DFT results

GGA-PBEsol predicts that CsYSe2 (P-3m1) has a volume of 31.5 Å3/atom.

r2SCAN+rVV10 predicts that Cu3VSSe3 (R3m) has a volume of 20.6 Å3/atom.

HSE gives RuPSe (P21/c) a volume of 16.0 Å3/atom.

r²SCAN gives MgZn4Te5 (I-4m2) a volume of 29.6 Å3/atom.

r2SCAN+rVV10 gives ScGaAl2N4 (P-42m) (+1.5% (001) biaxial strain) a volume of 11.7 Å3/atom.

rev-vdW-DF2 predicts that CaO (uniaxially strained by +0.8% along [110]) has a volume of 14.1 Å3/atom. In experiments on unstrained CaO (Fm-3m), the volume is 13.97 Å³/atom (293 K, diffraction).

HSE gives TaTi3Si4 (Pm) a volume of 14.7 Å3/atom.

PET-OMAD-S+D3(BJ) (machine-learned potential) gives InPS3Se (P1) a volume of 22.9 Å3/atom.

DFT-LDA gives Hg2IrCu3 (R-3m) a volume of 14.6 Å3/atom.

r²SCAN predicts that CsScTe2 (P63/mmc) has a volume of 36.3 Å3/atom.

GGA-PBEsol gives RhCu2Al (F-43m) a volume of 12.5 Å3/atom.

r²SCAN predicts that SrPtTe (I4_1md) has a volume of 27.0 Å3/atom.

optPBE-vdW predicts that alpha-SnS (Pnma) (uniaxially strained by -2% along [001]) has a volume of 26.0 Å3/atom. Measurements on unstrained SnS (Pnma) find a volume of 24.54 Å³/atom (diffraction).

vdW-DF-C09 gives ordered Hg0.2Zn0.8Te (R3m) (uniaxially strained by +3% along [1-100]) a volume of 29.4 Å3/atom.

SevenNet-l3i5 (machine-learned potential) predicts that PbSnS3 (C2/m) has a volume of 26.4 Å3/atom.

GGA-PBEsol gives Ag4Zn2InGa (Cmmm) (uniaxially strained by +1.5% along [001]) a volume of 16.6 Å3/atom.

GGA-PBEsol gives layered LiMoO2 (R-3m) (at 4 GPa) a volume of 8.6 Å3/atom.

MACE-MPA-0 (machine-learned potential) gives KBiW2O8 (I-4) a volume of 15.1 Å3/atom.

GGA-PBEsol predicts that Ag2HgGeSSe3 (Cm) has a volume of 24.9 Å3/atom.

GGA-PBEsol gives MgCd2Zn3S6 (P3m1) a volume of 21.5 Å3/atom.

HISS gives KHTe (P1) (remark: doubtful) a volume of 29.7 Å3/atom.

BEEF-vdW predicts that Nb6AlIn2C3 (Cm) has a volume of 15.6 Å3/atom.

HSE predicts that AlPd2 (I4/mmm) has a volume of 14.4 Å3/atom.

PET-MAD-S 1.6 (machine-learned potential) predicts that ordered Mg0.75Cd0.25Te (P-43m) (uniaxially strained by -1% along [111]) has a volume of 33.9 Å3/atom.

DFT-LDA predicts that Hf2Al (P-62m) has a volume of 19.2 Å3/atom.

GGA-PBEsol predicts that Cs3RbAu2Bi2 (Pm) has a volume of 41.3 Å3/atom.

HISS predicts that AlB2 (P6/mmm) has a volume of 8.3 Å3/atom.

DFT-LDA predicts that Sb2OSe2 (C2/m) has a volume of 22.8 Å3/atom.

r2SCAN+D3(BJ) predicts that Cd5OSe4 (I-4m2) has a volume of 25.2 Å3/atom.

r2SCAN+SOC gives K2HgSnSe4 (I-42m) a volume of 29.0 Å3/atom. In the lab, it shows a volume of 28.27 Å³/atom (diffraction).

r2SCAN+SOC predicts that LuTi2Al3Ga (Fmm2) has a volume of 17.6 Å3/atom.

rev-vdW-DF2 predicts that Sc2Se3 (R-3m) has a volume of 24.0 Å3/atom.